DFT results

Q: What does PET-OMat-S (machine-learned potential) give for TiHf2NbSi4 (titanium hafnium niobium silicide) (No. 47)?
A: The cell volume per atom is 16.6 A^3/atom.

Task: estimate the PET-MAD-S 1.6+D3(BJ) (machine-learned potential) result for Ge3Ru4Si (No. 146) (biaxially strained by -1.5% in the (0001) plane).
Answer: cell volume per atom 13.6 A^3/atom

Q: What does GGA-PBE give for Ta3FeS6 (P6322) (spins alternating (0001) planes)?
A: The cell volume per atom is 16.6 A^3/atom.

Q: What does PET-OMat-S (machine-learned potential) give for Sn6BiAs3 (tin bismuth arsenide) (No. 166)?
A: The cell volume per atom is 33.3 A^3/atom.

Q: What does TPSS give for BiTaO4 (bismuth tantalum oxide) (No. 119) (at 5 GPa)?
A: The cell volume per atom is 15.5 A^3/atom.
When BiTaO4 (Pnna) at ambient pressure is measured, the volume is 13.72 Å³/atom (diffraction).

Q: What does r²SCAN give for In3Na5O4 (indium sodium oxide) (No. 25) (+1% axial strain in the [010] direction)?
A: The cell volume per atom is 17.9 A^3/atom.

Q: What does EAM (force field) give for CoFe intermetallic (No. 65)?
A: The cell volume per atom is 11.4 A^3/atom.
In the lab, CoFe (Pm-3m) shows a volume of 11.66 Å³/atom (diffraction).

Task: estimate the PBE+U result for Ag2O5SiV (No. 129).
Answer: cell volume per atom 13.1 A^3/atom

Q: What does PBE+D3(BJ) give for AuBr (gold bromide) (No. 186) (remark: doubtful)?
A: The cell volume per atom is 27.6 A^3/atom.
Experiment gives AuBr (I41/amd) a volume of 27.85 Å³/atom (diffraction).

Task: estimate the PET-OMAD-S+D3(BJ) (machine-learned potential) result for Ba3H6N2Se12Sr (No. 174).
Answer: cell volume per atom 21.3 A^3/atom

Task: estimate the r²SCAN result for C2NbSi (No. 6) (biaxially strained by +2.4% in the (001) plane).
Answer: cell volume per atom 12.3 A^3/atom

Q: What does GGA-PBE give for MgOsP2 (R3m)?
A: The cell volume per atom is 21.0 A^3/atom.

Q: What does r²SCAN give for AsB3NP (No. 8) (at 5 GPa)?
A: The cell volume per atom is 10.1 A^3/atom.

Task: estimate the EAM (force field) result for TiW4 intermetallic (No. 69) (biaxially strained by +1.6% in the (001) plane).
Answer: cell volume per atom 16.5 A^3/atom

Task: estimate the GGA-PBE result for W3MoO12 (tungsten molybdenum oxide) (No. 123).
Answer: cell volume per atom 14.1 A^3/atom

Task: estimate the PET-MAD-S 1.6 (machine-learned potential) result for Cs2Cu2TiSe4 (cesium copper titanium selenide) (No. 132) (biaxially strained by -1% in the (001) plane).
Answer: cell volume per atom 27.2 A^3/atom
In the lab, unstrained Cs2Cu2TiSe4 (P42/mcm) shows a volume of 27.08 Å³/atom (153 K, diffraction).

Q: What does MACE-MPA-0 (machine-learned potential) give for In5AlP6 (Cm)?
A: The cell volume per atom is 25.6 A^3/atom.

Q: What does MACE-MPA-0 (machine-learned potential) give for AlInSiGeO7 (P1)?
A: The cell volume per atom is 11.5 A^3/atom.

Task: estimate the CHGNet 0.3.0 (machine-learned potential) result for K2BaSi4 (potassium barium silicide) (No. 46) (+1.6% axial strain in the [010] direction).
Answer: cell volume per atom 30.4 A^3/atom

Q: What does r²SCAN give for CSi (No. 156)?
A: The cell volume per atom is 10.6 A^3/atom.
In experiments on CSi (R3m), the volume is 10.35 Å³/atom (diffraction).

Task: estimate the GGA-PBEsol result for zinc-blende BP (biaxially strained by -3% in the (001) plane).
Answer: cell volume per atom 11.0 A^3/atom
As measured, unstrained BP (F-43m) has a volume of 11.68 Å³/atom (diffraction).

Task: estimate the GGA-PBEsol result for Ta3V (P2/m) (-1.6% biaxial strain in the (001) plane).
Answer: cell volume per atom 16.4 A^3/atom

Task: estimate the GGA-PBE result for In2STe (No. 46) (at 3 GPa).
Answer: cell volume per atom 27.5 A^3/atom

Task: estimate the GGA-PBEsol result for PdInSn intermetallic (No. 38).
Answer: cell volume per atom 20.7 A^3/atom

Task: estimate the MACE-MPA-0 (machine-learned potential) result for Pt3Cd3In2 intermetallic (No. 25) (-1% axial strain in the [010] direction).
Answer: cell volume per atom 18.8 A^3/atom

Task: estimate the SevenNet-l3i5 (machine-learned potential) result for orthorhombic BeN2Si (No. 33) (at 2.5 GPa).
Answer: cell volume per atom 8.4 A^3/atom
When BeN2Si (Pna21) at ambient pressure is measured, the volume is 8.36 Å³/atom (diffraction).

Task: estimate the PET-OMat-S (machine-learned potential) result for Al2CNZr4 (No. 149).
Answer: cell volume per atom 17.0 A^3/atom

Q: What does PBE+D3(BJ) give for BiClTe (No. 186)?
A: The cell volume per atom is 32.4 A^3/atom.

Task: estimate the PET-OMat-S (machine-learned potential) result for MnFePd3Ni3 intermetallic (No. 25) (+0.8% axial strain in the [001] direction).
Answer: cell volume per atom 13.1 A^3/atom

Q: What does rev-vdW-DF2 give for MgPbSSe (No. 38)?
A: The cell volume per atom is 24.8 A^3/atom.

Task: estimate the GGA-PBE result for GeSiTi2 (No. 10).
Answer: cell volume per atom 15.4 A^3/atom

Q: What does PET-OMat-S (machine-learned potential) give for AsIn3PSb (No. 156)?
A: The cell volume per atom is 30.8 A^3/atom.